First-principles data

In the lab, unstrained ZnS (P63mc) shows a volume of 19.81 Å³/atom (diffraction). According to PBEsol, 2H-zinc(II) sulfide (-0.8% axial strain in the [11-20] direction) has a mean atomic volume of 19 Å3/atom.
According to SevenNet-l3i5 (machine-learned potential), Y2Ni6B (space group Fm-3m) has a mean atomic volume of 13 Å3/atom.
At the PET-OMat-S (machine-learned potential) level, MgCu5 (space group #155) shows a mean atomic volume of 13 Å3/atom.
At the HSE12 level, Ge4Si3C (space group #6) (ε_biax = -2.4% in the (100) plane) shows a mean atomic volume of 18 Å3/atom.
At the optB86b-vdW level, ZnRh2Mo (space group #123) shows a mean atomic volume of 14 Å3/atom.
According to HSE06, LuWO4 (space group P2/c) has a mean atomic volume of 12 Å3/atom.
At the HSE06 level, V3C2Si (space group #194) shows a mean atomic volume of 10 Å3/atom.
According to vdW-DF3-opt2, Ga2Cu2ScCa (space group #164) has a mean atomic volume of 18 Å3/atom.